Calculated properties

Task: estimate the QSGW result for Ca4N2S in Cmcm.
Answer: least direct gap by QSGW 3.02 eV

Task: estimate the r²SCAN result for MgNi3Si2 in P6_3/mmc.
Answer: bulk modulus 136 GPa

Task: estimate the r²SCAN result for Au4Ta in I4/mmm.
Answer: bulk modulus 169 GPa

Q: What does r²SCAN+U give for vanadomalayaite (CaO5SiV) (remark: the magnetic order is undecided)?
A: The largest atomic moment is 0.79 μB, the magnetisation is 0.00 T and the lead of parallel spins over the best other order is -1 meV per magnetic atom.

Q: What does HSE06 give for AlBaH6Na in F-43m?
A: The calculated band gap is 3.80 eV.

Task: estimate the r²SCAN+rVV10 result for CuC6H10O4N2·2H2O in P2_1.
Answer: volume 8.1 Å³ per atom
Measurements on it find a volume of 8.85 Å³/atom (296 K, diffraction).

Task: estimate the r²SCAN result for the (11-20) surface of CdIn4SSb4 in R3m.
Answer: surface energy 0.39 J/m²

Q: What does r²SCAN+U give for mullite-type Bi2Fe4O9?
A: The net magnetic moment is 0.00 μB per atom.

Q: What does PBEsol give for B4Ir4Sr in P4_2/n?
A: The density is 12.94 g/cm³, the energy above competing phases is -25 meV/atom and the states at Fermi level is 0.53 per eV per atom.

Q: What does the RPA on formation and cohesion (on r²SCAN's orbitals) give for CaI4Li2 in C2/m?
A: The formation energy by the RPA is -1.59 eV per atom and the cohesive energy by the RPA is 2.90 eV per atom.

Q: What does r²SCAN+rVV10 give for La3PN5 in P3m1?
A: The density is 6.22 g/cm³, the energy above competing phases is 211 meV/atom and the cohesive energy is 5.73 eV/atom.

Task: estimate the r²SCAN result for the (001) surface of BeFePt2 in P4/mmm.
Answer: work function 4.47 eV

Q: What does r²SCAN give for LaNa3O3 in Pm-3m?
A: The density is 3.70 g/cm³, the energy above competing phases is 28 meV/atom and the cohesive energy is 4.45 eV/atom.

Q: What does PBEsol+DMFT at 600 K with U = 8 eV, paramagnetic give for Mn2O8V3 in P6_3 (u: 8.0, double counting: following, bands: pbesol, kelvin: 600)?
A: The paramagnet's gap by DMFT is 0.6 eV, the paramagnet's largest lasting local moment along one axis by DMFT is 4.81 μB and the largest instantaneous local moment along one axis by DMFT is 4.83 μB.

Task: estimate the r²SCAN result for the (114) surface of Si7Ti4Zn in I-4m2.
Answer: surface energy 1.73 J/m²

Task: estimate the r²SCAN result for CaNiGeN in P4/nmm.
Answer: formation energy -0.74 eV per atom

Q: What does r²SCAN give for the (110) surface of BaGaN7O2Si5 in P1 (remark: may be polar)?
A: The surface energy is 2.04 J/m².

Task: estimate the r²SCAN+DMFT at 600 K with a fixed double counting, paramagnetic result for AlCoEr in Amm2 (remark: 4f levels left out; 4f moments left out).
Answer: paramagnet's gap by DMFT 0.0 eV, mass enhancement by DMFT 1.40, largest instantaneous local moment along one axis by DMFT 1.48 μB and paramagnet's largest lasting local moment along one axis by DMFT 0.41 μB

Q: What does r²SCAN give for the (201) surface of Al2O15Ti7 in C2/m?
A: The surface energy is 1.20 J/m².

Q: What does r²SCAN give for Ti6Sn2N in P-3m1?
A: The density is 6.15 g/cm³, the energy above competing phases is -16 meV/atom, the cohesive energy is 5.15 eV/atom and the states at Fermi level is 0.66 per eV per atom.

Q: What does HSE06+D3 give for PbS3Zr in Pnma?
A: The volume is 22.5 Å³ per atom.
As measured, PbS3Zr (Pnma) has a volume of 23.63 Å³/atom (diffraction).

Q: What does r²SCAN give for CsCl-type AlIr?
A: The formation energy is -1.04 eV per atom.
Measurements on AlIr (Pm-3m) find a formation enthalpy of -0.9613 eV/atom (powder, direct synthesis calorimetry).

Task: estimate the HSE06 result for Ni5O6 in C2/m.
Answer: net magnetic moment 0.00 μB per atom

Task: estimate the HSE06 result for CaAgF5 in P-1.
Answer: calculated least direct gap 2.64 eV, density 3.43 g/cm³ and energy above competing phases 68 meV/atom

Task: estimate the r²SCAN result for O2Si in C2/m.
Answer: volume 18.9 Å³ per atom
Measurements on O2Si (C2/m) find a volume of 20.74 Å³/atom (diffraction).

Task: estimate the r²SCAN+DMFT at 600 K with no U on the anions result for MgVO3 in Cmcm (double counting: following, bands: r2scan, kelvin: 600).
Answer: magnetic ions' share of the states at the poorer edge of the gap by DMFT, taken as 0 if there is no gap or a wide band sets it 82 %

Q: What does HSE06 give for AgCuAl2Se4 in I-42m?
A: The calculated least direct gap is 1.76 eV, the density is 4.83 g/cm³ and the energy above competing phases is 34 meV/atom.

Q: What does r²SCAN+rVV10 give for antifluorite Li2Te in Fm-3m?
A: The formation energy is -1.18 eV per atom.
In the lab, Li2Te (Fm-3m) shows a formation enthalpy of -85 kcal/mol (298 K).

Task: estimate the r²SCAN result for HgMoO4 in I41/a.
Answer: volume 13.0 Å³ per atom
Measurements on HgMoO4 (C2/c) find a volume of 13.58 Å³/atom (diffraction).

Task: estimate the r²SCAN result for MgAl10O16 in R3m.
Answer: volume 9.3 Å³ per atom

Q: What does HSE06 give for BaO3Si in P2_12_12_1?
A: The calculated band gap is 6.38 eV.

Q: What does r²SCAN give for O4SeV in P2_1/c?
A: The volume is 12.9 Å³ per atom.